{"compound": "monoclinic ZnNi", "space_group": "C2/m", "method": "PBE", "volume [A^3/atom]": 12.1, "experiment": "ZnNi (Pm-3m): volume = 12.30 Å³/atom (diffraction)"}